LaB6 (Pm-3m): theory against experiment

Volume
- calculated, PBE: 10.24 Å³/atom
- calculated, PBE0: 10.13 Å³/atom
- calculated, LDA: 9.862 Å³/atom
- calculated, revPBE+D3: 9.96 Å³/atom
- calculated, HSE06: 10.14 Å³/atom
- calculated, r2SCANh: 10.2 Å³/atom
- calculated, r2SCAN: 10.23 Å³/atom
- calculated, PBEsol: 10.07 Å³/atom
- calculated, optB86b-vdW: 10.2 Å³/atom
- calculated, LAK: 10.35 Å³/atom
- calculated, PBEsol, at 300 K with vibrations, on the crystal relaxed again in that: 10.19 Å³/atom
- calculated, vdW-DF3-opt2: 10.13 Å³/atom
- calculated, PBE+D3(BJ): 10 Å³/atom
- calculated, SevenNet-0 (machine-learned potential): 10.25 Å³/atom
- expt.: 10.26 Å³/atom (diffraction)
- expt.: 10.26 Å³/atom (diffraction)

Superconducting temperature
- calculated, anisotropic Eliashberg theory in PBEsol: 0 K
- calculated, r2SCAN: 0 K
- calculated, isotropic Eliashberg theory in PBEsol: 0 K
- expt.: 0.122 K (inductive)
- expt.: 0.1 K (powder, high-purity)

Poisson's ratio
- calculated, r2SCAN: 0.191
- calculated, optB86b-vdW: 0.203
- calculated, revPBE+D3: 0.195
- calculated, r2SCAN+rVV10: 0.192
- calculated, HSE06: 0.203
- calculated, rev-vdW-DF2: 0.202
- calculated, BEEF-vdW: 0.199
- calculated, vdW-DF2: 0.196
- calculated, PBE0: 0.21
- calculated, LDA: 0.2
- calculated, MACE-MPA-0 (machine-learned potential): 0.28
- calculated, PBE: 0.202
- calculated, PBEsol: 0.203
- calculated, PET-OMat-S (machine-learned potential): 0.214
- expt.: 0.2

Electron-phonon coupling
- calculated, r2SCAN: 0.225
- calculated, linear response in PBEsol: 0.22
- calculated, PBEsol: 0.209
- expt.: 0.33 (by McMillan's formula, from superconducting transition temperature)

Resistivity at 300 K
- calculated, PBEsol: 6.92 μΩ cm
- calculated, r2SCAN: 7.146 μΩ cm
- expt.: 15 μΩ cm (CaB6 type)

C44
- calculated, r2SCAN: 97.63 GPa
- calculated, optB88-vdW: 88.74 GPa
- calculated, LAK: 94.5 GPa
- calculated, LDA: 97.61 GPa
- calculated, r2SCAN0: 93.7 GPa
- calculated, HSE06: 92.1 GPa
- calculated, HSE06+D3: 98.9 GPa
- calculated, r2SCAN+D3: 101 GPa
- calculated, PBE0: 88.2 GPa
- calculated, PBEsol: 91.46 GPa
- calculated, rev-vdW-DF2: 91.2 GPa
- calculated, B3LYP: 87.6 GPa
- calculated, BEEF-vdW: 90.6 GPa
- calculated, PBE: 88.9 GPa
- expt.: 90.1 GPa (single crystal, 300 K, sound velocity)
- expt.: 84 GPa (single crystal, 200 K, ultrasonic)